Calculated properties

* ordered Sc0.8In0.2N (space group I4/mmm, #139), +1% uniaxial deformation along [110]: DFT-PBEsol mean strain normal to the load axis -0.231 %
* Ba3Al2Si2 (space group Immm), +0.5% biaxial strain in the (001) plane: DFT-r2SCAN average volume per atom 31.8 Å³ per atom; vs measured: unstrained Ba3Al2Si2 (Immm): volume 29.86 Å³/atom (diffraction)